Computed values

* ZnCdSeTe (P3m1, no. 156): r²SCAN average volume per atom 28.7 Å^3/atom
* YVO4 (I41/amd): SCAN+rVV10 average volume per atom 13.2 Å^3/atom; vs observed: volume 13.28 Å³/atom (diffraction)
* InAl2GaP2Bi2 (Amm2, no. 38): r²SCAN average volume per atom 27.1 Å^3/atom
* CdLa2Si (Fm-3m, no. 225): MS0 average volume per atom 27.2 Å^3/atom
* BiLi3 (P63/mmc, no. 194): r²SCAN average volume per atom 20.8 Å^3/atom
* TiWPtAl3 (Amm2), -2% uniaxial strain along [010]: r²SCAN average volume per atom 15.0 Å^3/atom
* Pt2S2ClF3 (P1, no. 1): r2SCAN+rVV10 average volume per atom 18.2 Å^3/atom
* CuK2RbCsAs2 (R3m, no. 160): r²SCAN average volume per atom 39.2 Å^3/atom
* Au3RhIr2Fe6 (C2/m, no. 12): PET-OMat-S (machine-learned potential) average volume per atom 14.2 Å^3/atom
* AlHf4N4 (I4/m): HISS average volume per atom 12.1 Å^3/atom
* PtS (P42/m): GFN1-xTB (tight binding) average volume per atom 17.8 Å^3/atom; vs observed: PtS (P42/mmc): volume 18.36 Å³/atom (diffraction)
* PbTi2 (P63/mmc, no. 194): vdW-DF3-opt2 average volume per atom 18.8 Å^3/atom
* Zn4OTe3 (P-43m, no. 215), ε_biax = +3% in the (001) plane: GGA-PBEsol average volume per atom 23.4 Å^3/atom
* α′-Ga2S3 (Cc, no. 9): DFT-LDA average volume per atom 20.5 Å^3/atom; vs observed: volume 21.34 Å³/atom (294 K, diffraction)
* CoIrSi2 (Pmn21, no. 31): r²SCAN average volume per atom 12.8 Å^3/atom
* V8SeS3 (I4mm, no. 107): rVV10 average volume per atom 15.3 Å^3/atom
* BeCu2SiTe4 (I-42m): PET-OMAD-S (machine-learned potential) average volume per atom 24.7 Å^3/atom
* GeSi7 (P-43m), -1.2% uniaxial strain along [111]: Tersoff (force field) average volume per atom 20.2 Å^3/atom
* CuY2Mg (P4/mmm, no. 123): HISS average volume per atom 24.9 Å^3/atom
* wurtzite MgTe (P63mc): r2SCAN+D3(BJ)-ATM average volume per atom 33.3 Å^3/atom; vs observed: volume 33.00 Å³/atom (diffraction)
* ZnCdMgS3 (R3m, no. 160), uniaxially strained by +2% along [11-20]: GGA-PBEsol average volume per atom 22.2 Å^3/atom
* CaNa2GeCl6 (R3, no. 146), at p = 2 GPa: DFT-LDA average volume per atom 22.6 Å^3/atom
* monoclinic Ga2O3: GFN1-xTB (tight binding) average volume per atom 11.2 Å^3/atom; vs observed: volume 10.44 Å³/atom (273 K, diffraction)
* TiLi2O3 (Cmmm, no. 65): r²SCAN average volume per atom 9.2 Å^3/atom; vs observed: TiLi2O3 (C2/c): volume 8.86 Å³/atom (diffraction)